HSE06 hybrid DFT predicts that CuNi2IO6 (space group R3) (remark: doubtful: the cells may be in different spin or electronic states, so their differences needn't come from the stated change) has a highest spin moment of any atom of 1.694 μ_B.
HSE06 hybrid DFT gives barium iron oxide (Ba2Fe2O5) (space group P4/mmm) (spins parallel) a highest spin moment of any atom of 3.857 μ_B. Experimentally, BaFeO2.5 (monoclinic vacancy-ordered perovskite, P21/c) has an ordered moment of 4.2 μB (for Fe, 300 K, neutron powder diffraction).
r2SCAN meta-GGA gives cesium erbium vanadium oxide (Cs3ErV2O8) (space group P-3m1) a highest spin moment of any atom of 2.895 μ_B.
HISS predicts that magnesium manganese tin oxide (MgMn2Sn2O5) (space group Cm) (remark: not the ground state) has a highest spin moment of any atom of 4.219 μ_B.
HSE06 hybrid DFT predicts that weberite-type Gd3NbO7 (space group C222_1) (at 5 GPa) has a highest spin moment of any atom of 6.841 μ_B.
HSE06 hybrid DFT gives B2 Co1 O6 Sn1 (space group R-3) a highest spin moment of any atom of 2.753 μ_B.
r²SCAN+rVV10 predicts that C12H20CoN2O12 (space group C2/m) has a highest spin moment of any atom of 2.681 μ_B.
r²SCAN+D3(BJ) gives NdBr3 (space group Cmcm) a highest spin moment of any atom of 2.728 μ_B.